Lu2RhIr [P4/mmm] | PBEsol with the coupling to phonons | Sommerfeld coefficient γ 4.20 mJ/(mol K²)
Ni3GeTe2 [P63/mmc] | r²SCAN+rVV10 | highest plasma frequency of any direction 4.54 eV | mean plasma frequency within the layers 4.54 eV
Ca2Pb [P63/mmc] | r²SCAN with spin-orbit coupling | inversion energy by r2SCAN (negative if inverted) -1.38 eV
delafossite ScAgO$_{2}$ [R$\bar{3}$m, No. 166] | r²SCAN+rVV10 | theoretical least direct gap 3.20 eV
RbSbCl6 [C2/c] | r²SCAN+rVV10 | highest vibration at Γ, without the longitudinal shift 354 cm⁻¹ | strongest Raman line between 120 and 400 cm⁻¹ 323 cm⁻¹ | scattering efficiency of the strongest Raman line between 120 and 400 cm⁻¹ 1215.7 10⁻⁹ per cm and steradian | scattering efficiency of all the Raman lines between 120 and 400 cm⁻¹, longitudinal ones aside 1775.4 10⁻⁹ per cm and steradian | share of the strongest Raman line between 120 and 400 cm⁻¹ in the spectrum's area 65 %
P$_{3}$NSe$_{3}$ [R3, No. 146] | r²SCAN+rVV10 (remark: without LO-TO splitting) | highest zone-center phonon 778 cm-1
ordered Ga$_{0.5}$Al$_{0.5}$H$_{3}$ [R$\bar{3}$, No. 148] | r2SCAN | formation energy 0.09 eV/atom
As₂CsSnZn₄ [P4/mmm] | r2SCAN | formation energy -0.29 eV/atom
Zr$_{5}$InSb$_{2}$ (zirconium indium antimonide) [I4/mcm, No. 140] | r²SCAN+rVV10 | theoretical band gap 0.00 eV
BaGe$_{2}$Br$_{6}$ [P4/mmm, No. 123] | r²SCAN+rVV10 | volume 35.6 Å³/atom
NbCs$_{2}$SbO$_{6}$ [P2$_{1}$/m, No. 11] | HSE06 | theoretical least direct gap 4.54 eV
Bi$_{3}$La$_{2}$Te$_{3}$I$_{9}$ [Cm, No. 8] | r2SCAN | formation energy -1.04 eV/atom
Ni₂Sn₂Tb [P2₁/m] | a learned potential, Reuss's bound at 300 K, on a structure that the potential relaxed and DFT didn't | Reuss bulk modulus at 300 K by a learned potential 104.7 GPa
K2MgGeCl6 [Fm-3m] | HSE06 | theoretical least direct gap 4.39 eV
BiAlTe (bismuth aluminum telluride) [P$\bar{3}$m1, No. 164], temperature: 300 | Boltzmann equation in PET-MAD (on a structure that the potential relaxed and DFT didn't) | free path beyond which half of the heat is carried at 300 K by the Boltzmann equation in a learned potential 44.8 nm
Ag$_{3}$K$_{2}$BH$_{4}$ [P3m1, No. 156], wavelength: 633, thickness: 10 | r2SCAN | yellowness b* 5 | chroma C* 6 | share of sunlight that a flat surface absorbs 37 % | transmittance of daylight through a film 10 nm thick 92 % | width of the hyperbolic range of photon energy 2.36 eV | contrast of the reflectance between polarisations at 633 nm 75 points
ScHfC2 [R-3m] | PBEsol | resistivity at 300 K 7.8 μΩ cm
K2CdI4 [P21] | r2SCAN | magnetic moment 0.00 μB/atom
AgBaTeF [P4/nmm] | r²SCAN+rVV10 | density 6.65 g/cm³ | energy above competing phases -57 meV/atom | cohesive energy 4.41 eV/atom
CaCu3Zn2 [P6/mmm] | r2SCAN | volume 15.6 Å³/atom
VRuAs (vanadium ruthenium arsenide) [P$\bar{6}$2m, No. 189] | r2SCAN | magnetic moment 0.00 μB/atom
Rb$_{2}$TlSn$_{3}$F$_{9}$ (rubidium thallium tin fluoride) [Amm2, No. 38] | r2SCAN | density 4.55 g/cm³ | cohesive energy 3.93 eV/atom
CuAu-ordered CuAlSe2 [P-4m2] | HSE06 | volume 21.9 Å³/atom [observed: CuAlSe2 (I-42d): volume = 21.54 Å³/atom (diffraction)]
Li$_{3}$BN$_{2}$ (lithium boron nitride) [C2/c, No. 15] | r²SCAN+rVV10 | static dielectric constant 11.8